Sr2CoWS6 (strontium cobalt tungsten sulfide) (space group Fm-3m, cubic), P = 4 GPa by DFT (LDA) (remark: doubtful) → N(E) within ~0.2 eV of EF 0.583 states/eV per atom, electron spin polarization in an energy window around EF -18.40 %
SnSSe (space group R3m) by DFT (LDA) → N(E) within ~0.2 eV of EF 0.338 states/eV per atom, mean Fermi speed 5.900 10⁵ m/s
Ca3Pb (space group Pm-3m), -2% biaxial strain in the (110) plane by WC (remark: doubtful: the average over energy may be far from the value at the Fermi level itself, and can even change the other way) → N(E) within ~0.2 eV of EF 0.595 states/eV per atom, mean Fermi speed 1.861 10⁵ m/s
RuSi2 (ruthenium silicide) (space group Fm-3m, cubic), in the NiSi2 lattice by DFT-PBE → N(E) within ~0.2 eV of EF 0.641 states/eV per atom, mean Fermi speed 6.175 10⁵ m/s
IrPdGe (iridium palladium germanide) (space group P4/nmm, tetragonal) by WC → N(E) within ~0.2 eV of EF 0.662 states/eV per atom
YScP2 (yttrium scandium phosphide) (space group P4/mmm, tetragonal) by DFT (LDA) → N(E) within ~0.2 eV of EF 0.117 states/eV per atom, VRH shear modulus G 67.44 GPa, Young's modulus (Voigt–Reuss–Hill average) 166.1 GPa, elastic constant C11 188.4 GPa, elastic constant C12 89.33 GPa, elastic constant C13 31.21 GPa
ScNbGa2Sb2 (scandium niobium gallium antimonide) (space group Amm2, orthorhombic), +0.8% (001) biaxial strain by DFT-PBEsol → N(E) within ~0.2 eV of EF 0.366 states/eV per atom, E_strained − E_unstrained 1.314 meV per atom, ⟨σ∥⟩ (tension positive) 1.518 GPa
GdLaRu4Si4 (gadolinium lanthanum ruthenium silicide) (space group Cmmm, orthorhombic), +1% biaxial strain parallel to (010), zero out-of-plane strain by DFT-r2SCAN → N(E) within ~0.2 eV of EF 0.471 states/eV per atom, electron spin polarization in an energy window around EF -1.85 %, maximum local spin moment 6.826 μB
ordered TiGe0.5Si0.5 (space group P4/mmm, tetragonal) by DFT-r2SCAN → N(E) within ~0.2 eV of EF 0.559 states/eV per atom, mean Fermi speed 3.926 10⁵ m/s
TiTaRuAl intermetallic (space group F-43m, cubic), P = 2 GPa by optB86b-vdW → N(E) within ~0.2 eV of EF 1.314 states/eV per atom, mean Fermi speed 2.456 10⁵ m/s
RuPtNi2Ge4 (ruthenium platinum nickel germanide) (space group Pm, monoclinic), +2.4% (001) biaxial strain by DFT-PBEsol → N(E) within ~0.2 eV of EF 0.332 states/eV per atom, E_strained − E_unstrained 11.81 meV per atom, ⟨σ∥⟩ (tension positive) 5.265 GPa
BaSrPb2O6 (space group P4/mmm) by DFT-r2SCAN (remark: doubtful) → N(E) within ~0.2 eV of EF 0.067 states/eV per atom
Zr2CSn MAX phase (space group P63/mmc), +0.8% uniaxial strain along [11-20] by rev-vdW-DF2 → N(E) within ~0.2 eV of EF 0.393 states/eV per atom
ScFeGe (scandium iron germanide) (space group P-62m, hexagonal) by DFT-r2SCAN → N(E) within ~0.2 eV of EF 0.461 states/eV per atom, electron spin polarization in an energy window around EF -15.24 %, maximum local spin moment 2.934 μB; vs expt.: ordered moment = 0.53 μB (hexagonal Fe2P-type, single crystal, for Fe, 4 K, single-crystal neutron diffraction)
CrFePd6 intermetallic (space group I4mm, tetragonal) by DFT (LDA) (remark: doubtful: the run may have ended in a false, metastable or unconverged electronic or spin state) → N(E) within ~0.2 eV of EF 1.756 states/eV per atom, electron spin polarization in an energy window around EF 23.18 %, maximum local spin moment 2.428 μB
TaMoS4 (tantalum molybdenum sulfide) (space group P-6m2, hexagonal), +2% biaxial strain parallel to (0001), zero out-of-plane strain by PBE+D3(BJ) → N(E) within ~0.2 eV of EF 0.400 states/eV per atom, E_strained − E_unstrained 11.47 meV per atom, ⟨σ∥⟩ (tension positive) 5.098 GPa
rutile-type ruthenium dioxide, +1% uniaxial deformation along [001] by DFT-PBEsol → N(E) within ~0.2 eV of EF 0.549 states/eV per atom, E_strained − E_unstrained 1.283 meV per atom, uniaxial stress σ (positive in tension) 4.193 GPa
TiAs (space group Fm-3m) by AM05 → N(E) within ~0.2 eV of EF 0.745 states/eV per atom, mean Fermi speed 4.498 10⁵ m/s, VRH shear modulus G 67.73 GPa, Young's modulus (Voigt–Reuss–Hill average) 172.7 GPa, elastic constant C11 310.8 GPa, elastic constant C12 36.24 GPa
MnFe3 intermetallic (space group P4/mmm, tetragonal) by DFT-PBEsol → N(E) within ~0.2 eV of EF 1.028 states/eV per atom, mean Fermi speed 2.501 10⁵ m/s, electron spin polarization in an energy window around EF 41.96 %, maximum local spin moment 2.263 μB
V2CN (space group P-3m1, trigonal) by DFT-PBEsol → N(E) within ~0.2 eV of EF 0.816 states/eV per atom, electron spin polarization in an energy window around EF -8.01 %, maximum local spin moment 0.308 μB
CuBiS2 (copper bismuth sulfide) (space group P4/mmm, tetragonal) by LDA (VWN) → N(E) within ~0.2 eV of EF 0.327 states/eV per atom, mean Fermi speed 3.276 10⁵ m/s
Li5In4 intermetallic (space group P-3m1, trigonal), +2.4% uniaxial deformation along [11-20] by revTPSS → N(E) within ~0.2 eV of EF 0.171 states/eV per atom
hcp cadmium (space group P6_3/mmc, hexagonal), ε = +2.25% along [11-20], all other strain components zero by DFT-PBE → N(E) within ~0.2 eV of EF 0.321 states/eV per atom, mean Fermi speed 11.82 10⁵ m/s, E_strained − E_unstrained 1.960 meV per atom, uniaxial stress σ (positive in tension) 1.173 GPa
B2 RuNb (space group Pm-3m, cubic) by PBE+SOC → N(E) within ~0.2 eV of EF 1.650 states/eV per atom, mean Fermi speed 3.178 10⁵ m/s
barium iron tantalate (space group P4/mmm, tetragonal) by DFT-PBE (remark: doubtful: the average over energy may be far from the value at the Fermi level itself, and can even change the other way) → N(E) within ~0.2 eV of EF 0.233 states/eV per atom, electron spin polarization in an energy window around EF -57.90 %
NaNiS2 (sodium nickel sulfide) (space group C2/c, monoclinic), in the NaNiSe2 lattice by LAK → N(E) within ~0.2 eV of EF 0.583 states/eV per atom
WNbSe3Te (space group P3m1, trigonal), +2% biaxial strain parallel to (0001), zero out-of-plane strain by vdW-DF → N(E) within ~0.2 eV of EF 0.543 states/eV per atom
Nb2Ag2O3Se3 (space group R3, rhombohedral), P = 16 GPa by DFT-PBEsol (remark: doubtful) → N(E) within ~0.2 eV of EF 0.281 states/eV per atom
nickel (space group I4/mmm, tetragonal) by DFT-PBE → N(E) within ~0.2 eV of EF 1.379 states/eV per atom, mean Fermi speed 3.264 10⁵ m/s, electron spin polarization in an energy window around EF -72.03 %, maximum local spin moment 0.671 μB; vs expt.: Ni (fcc, Fm-3m): ordered moment = 0.6 μB (for Ni, 0 K, neutron diffraction)
FeCo intermetallic (space group Pm-3m, cubic), in the TiCo lattice by PBE+SOC (remark: doubtful) → N(E) within ~0.2 eV of EF 0.579 states/eV per atom, mean Fermi speed 3.773 10⁵ m/s
V3InN4 (vanadium indium nitride) (space group Pm-3m, cubic) by DFT-PBEsol (remark: not the ground state) → N(E) within ~0.2 eV of EF 0.762 states/eV per atom, electron spin polarization in an energy window around EF 55.37 %, maximum local spin moment 0.951 μB
AuScAg2 intermetallic (space group Fm-3m, cubic), in the AuScZn2 lattice by DFT-r2SCAN → N(E) within ~0.2 eV of EF 0.556 states/eV per atom, mean Fermi speed 6.046 10⁵ m/s